Simulation summary

## RuAg (P-6m2)
DFT-PBE results
remark: doubtful
magnetic moment: 0.49 μ_B/atom

## MoPI (P-6m2)
DFT-PBE results
magnetic moment: 0.32 μ_B/atom

## L12 TiCo3 (Pm-3m), -1% biaxial strain in the (110) plane
DFT-r2SCAN results
remark: doubtful
magnetic moment: 0.68 μ_B/atom

## Na2H4NiSe2O10 (P-1), -1% (100) biaxial strain
DFT-PBE results
magnetic moment: 0.11 μ_B/atom

## Hf3CrC2N2 (P4mm)
DFT-PBE results
magnetic moment: 0.35 μ_B/atom

## Ti3InO6 (R3)
DFT-PBE results
magnetic moment: 0.28 μ_B/atom

## O3-type NaCrS2
DFT-PBEsol results
magnetic moment: 0.75 μ_B/atom

## Ru3O4 (Fd-3m)
DFT-PBEsol results
magnetic moment: 0.09 μ_B/atom

## Mn4Ni3Pd (Im-3m), +3% (111) biaxial strain
DFT (LDA) results
magnetic moment: 0.00 μ_B/atom

## NbCo2 (Fd-3m), in the NbRu2 lattice
DFT-PBE results
magnetic moment: 0.93 μ_B/atom

## Fe3Co5 (Pm)
AM05 results
magnetic moment: 1.95 μ_B/atom

## RuH3 (R-3c), at 12 gigapascals
DFT-r2SCAN results
magnetic moment: 0.00 μ_B/atom

## Ni2Ga2O5 (P63/mmc)
DFT-r2SCAN results
magnetic moment: 0.45 μ_B/atom

## CoVTe4 (P-6m2)
DFT (LDA) results
magnetic moment: 0.11 μ_B/atom

## RbAgCrO3 (Pnma)
DFT-r2SCAN results
magnetic moment: 0.33 μ_B/atom

## bcc Fe, under uniaxial strain of +1.2% in the [001] direction
DFT (LDA) results
magnetic moment: 2.11 μ_B/atom
experiment: unstrained Fe (Im-3m): saturation moment per atom 2.22 μB (bulk)

## Cr2WMoN4 (Pmm2)
DFT-PBEsol results
magnetic moment: 0.20 μ_B/atom

## BaMoO3 (Cmcm)
DFT-PBEsol results
magnetic moment: 0.25 μ_B/atom

## VTaSe4 (Cmmm), under uniaxial strain of -0.75% in the [001] direction
DFT-PBE results
magnetic moment: 0.29 μ_B/atom

## CaHgFe4O8 (R3m)
DFT-PBEsol results
magnetic moment: 0.55 μ_B/atom

## Ni, biaxially strained by -1.5% in the (111) plane, cell otherwise fixed
DFT-PBEsol results
magnetic moment: 0.61 μ_B/atom
experiment: unstrained Ni (Fm-3m): saturation moment per atom 0.616 μB

## Ba3Cr2MoO9 (P6_3/mmc)
DFT-r2SCAN results
magnetic moment: 0.00 μ_B/atom

## Sr2TiCoO6 (P4/mmm), +4.5% [001] uniaxial strain, lateral dimensions fixed
DFT (LDA) results
remark: doubtful: the k-mesh, or the interpolation on it, may be too coarse
magnetic moment: 0.17 μ_B/atom

## Li2MnCl4 (Fmmm), -1.5% (001) biaxial strain
DFT-PBEsol results
magnetic moment: 0.00 μ_B/atom